Calculated properties

ScTaGaAl, (110) film, about 7 Å thick (on the ordered crystal's own axes)
functional: DFT-LDA
DOS within ~0.2 eV of E_F: 0.968 states/eV per atom

cubic GaP, (1 1 0) facet, 15.4 Å slab
functional: HSE06@PBE
EA: 3.99 eV
measured: electron affinity = 3.74 eV ((110) face, photoemission ionisation energy less the band gap)